First-principles data

When rhombohedral LaO6Ru2Ti (space group R3) is calculated with DFT-PBE, the density is 6.684 g/cm3, the mean NN distance is 2.049 Å, the a is 5.338 Å, the cell length c is 14.64 Å and the mean distance between the titanium site and the 6 closest atoms is 2.016 Å.
We ran PW91 on Li2RhAl (space group F-43m) and found that its formation energy is -0.50 eV per atom.
We ran DFT-PBE on monoclinic AlN4ScY2 (space group P2/m) (remark: doubtful: the gap is so narrow that the bands may be inverted) and found that its directional harmonic mean hole mass ⟨1/m_h*⟩⁻¹ is 0.340 m0.
We ran DFT-PBEsol on tetragonal Fe2Mn2Ni3Pd (space group P4mm) (uniaxial strain ε = +0.75% along [001]) and found that its average volume per atom is 11.9 A^3/atom.
We ran DFT-PBEsol on a sheet of BiNbSe4 (+1.5% uniaxial strain in its plane, at right angles to a shortest lattice vector) and found that its WF is 5.47 eV.
When orthorhombic BFO is calculated with DFT-PBE, the density of states within about 0.4 eV of the Fermi energy is 0.534 states/eV per atom, the spin polarisation of the electronic states near the Fermi level is -54.03 % and the largest atomic spin magnetic moment is 3.277 Bohr magnetons. Experimentally, BiFeO3 (rhombohedrally distorted perovskite, R3c) has an ordered moment of 4.11 μB (single crystal, for Fe).
We ran optB88-vdW on HfZr2Ti3N6 (space group Cm) (-1.5% biaxial strain in the (001) plane) and found that its density of states within about 0.4 eV of the Fermi energy is 0.364 states/eV per atom.
We ran DFT-PBEsol on MgCdHg2S4 (space group Pmm2) and found that its formation energy is -0.69 eV per atom.
We ran PET-OMat-S+D3(BJ) (machine-learned potential) on In5Sb4Bi (space group R3m) (+1.6% biaxial strain in the (0001) plane) and found that its ΔE vs. the undeformed cell is 4.688 meV/atom and its mean biaxial stress (tension positive) is 1.249 GPa.
We ran EAM (force field) on hcp copper and found that its bulk modulus B_0 is 143 GPa. Measurements on Cu (fcc, Fm-3m) find a bulk modulus of 140 GPa.
We ran PET-OMAD-S (machine-learned potential) on L12 scandium trialuminide (space group Pm-3m) and found that its average volume per atom is 16.9 A^3/atom.
We ran PET-MAD-S 1.6 (machine-learned potential) on trigonal Cu4S2SeTe (space group P3m1) and found that its bulk modulus B_0 is 79 GPa.
We ran r²SCAN+D3(BJ) on hexagonal ordered MoSe1.5Te0.5 (space group P-6m2) (P3m1 configuration, 15% heteroatomic pairs) and found that its density is 7.124 g/cm3, its mean NN distance is 2.562 Å, its a is 3.358 Å and its cell length c is 26.56 Å.
When rhombohedral scandium aluminate (space group R3c) is calculated with DFT-PBE, the calculated E_gap is 4.67 eV.
We ran DFT-r2SCAN on hexagonal AuLaNi4 (space group P-6m2) and found that its magnetic moment is 0.20 μB per atom.
When a two-dimensional structure of HfSeTe is calculated with DFT-PBEsol, the WF is 4.81 eV.
We ran rev-vdW-DF2 on Ge2SbS2I3 (space group Cmcm) and found that its first-shell I bond distance (max.) is 3.362 Å.
We ran MACE-MPA-0 (machine-learned potential) on trigonal CrSr2Te6Ti (space group P-3m1) and found that its formation energy is -0.84 eV per atom.
When tetragonal ordered InP0.5As0.5 (space group P-4m2) ([110]–[001] shear strain: +2.4%) is calculated with PET-OMAD-S (machine-learned potential), the ΔE vs. the undeformed cell is 1.865 meV/atom and the shear stress τ is 0.912 GPa.
When hexagonal ordered Ge0.75Si0.25 (space group P63mc) ((0001) plane strained biaxially by -2.4%) is calculated with DFT-PBEsol, the strain component in the direction normal to (0001) is 0.915 %.
We ran MACE-MPA-0+D3(BJ) (machine-learned potential) on NaHTeO4 (space group P21/c) (remark: without LO-TO splitting) and found that its highest phonon wavenumber at q = 0 (without LO–TO splitting) is 2595 1/cm.
When tetragonal thallium monoselenide (space group I4/mcm) is calculated with DFT-r2SCAN, the formation energy is -0.30 eV per atom. When TlSe (tetragonal, I4/mcm) is measured, the formation enthalpy is -61.1 kJ/mol (298 K).
When Ge3Si3N8 (space group C2) (+3% biaxial strain in the (001) plane, other dimensions held) is calculated with DFT-PBEsol (remark: doubtful), the directional harmonic mean hole mass ⟨1/m_h*⟩⁻¹ is 1.440 m0.
When trigonal Al2AsInSb2 (space group P3m1) is calculated with MS2, the average volume per atom is 28.8 A^3/atom.